Simulation summary

When a (110)-oriented surface of MnZnPd2 (Pmmm) (4.5 Å film) is calculated with RPBE, the calculated band gap is 0.0 eV. When a neutral As-on-In antisite (next to 1 As and 3 Sb) in In3Ga2As3Sb2 (Cm) (30-atom cell, from the pure elements) is calculated with PBEsol, the defect formation energy is 1.1 eV. When ordered Hf0.5Ti0.5N (C2/m) is calculated with PBEsol, the electronic density of states near the Fermi level (within about 0.4 eV) is 0.382 states/eV per atom. We ran GLLB-SC on ordered Cd0.5Zn0.5Cl2 (C2/m) (remark: doubtful) and found that its hole effective mass (harmonic mean over directions) is 1.537 mₑ. We ran PBE on Ta (Im-3m) and found that its cell volume per atom is 18 Å^3/atom. Experiment gives it a volume of 18.01 Å³/atom (diffraction). When Si at the As position (site 4 of 4) in ordered In0.4Al0.6As0.8Sb0.2 (Cm) (1 in 12) is calculated with PBE (remark: doubtful), the substitution energy is 1.5 eV. When a sheet of AgP2BiSe6 (R-3) (1 layer) is calculated with PET-OMat-S+D3(BJ) (machine-learned potential), the cleavage energy is 0.3 J/m². When a (11-20)-oriented surface of Si3GeSn2 (P3m1) (8.2 Å film, hydrogen-capped) is calculated with PBEsol, the valence band maximum below the vacuum level is 4.5 eV. We ran PBEsol on ordered LaIn0.5Ga5.5 (Cm) (remark: doubtful) and found that its electronic density of states near the Fermi level (within about 0.4 eV) is 0.186 states/eV per atom. When a (11-20)-oriented surface of ordered Mg0.5Cd0.5Se (R3m) (4.3 Å film) is calculated with revPBE+D3(BJ), the EA is 3.3 eV. When the (11-20) surface of GaAlAsSb (P3m1) (4.2 Å film) is calculated with PBEsol, the average nearest-neighbor distance is 2.456 Å, the slab thickness between the outermost nuclei is 2.865 Å and the shortest interatomic distance d_min is 2.410 Å. When O substituting for N in B2NAs (C2/m) (under +3% of biaxial strain in the (010) plane (on the ordered crystal's own axes), 12.5% O) is calculated with PBEsol, the cell length a is 13.19 Å, the unit-cell parameter b is 2.598 Å, the lattice parameter c is 5.507 Å, the average distance from the impurity site to the 3 nearest atoms is 1.555 Å and the ΔV_atom/V_atom is 0.478 %.